Calculated properties

Formula, Symmetry, expt., Theory, Remark, Cell volume per atom [A^3/atom]
Mg2Cd4SeS4Te, Cm, -, PET-OMAD-S (machine-learned potential), -, 26
LaTiSnO6 (lanthanum titanium tin oxide), I-4, -, MACE-MPA-0 (machine-learned potential), -, 14
Cd3MgS4 (cadmium magnesium sulfide), Cm, -, DFT-PBEsol, -, 24
Rb2OsO2F4, C2/m, -, DFT-PBEsol, doubtful: two programs disagree under PBEsol, 16
Hf2ZrCoCu2Al3, Amm2, -, DFT-PBEsol, -, 16
magnesium boronitride, P4/mmm, Mg3BN3 (P63/mmc): volume = 12.46 Å³/atom (diffraction), hybrid DFT (HSE06), -, 11
BeCN2, I-42d, -, MACE-MPA-0+D3(BJ) (machine-learned potential), -, 10
AuCuF6 (gold copper fluoride), R-3, -, DFT (r2SCAN), -, 14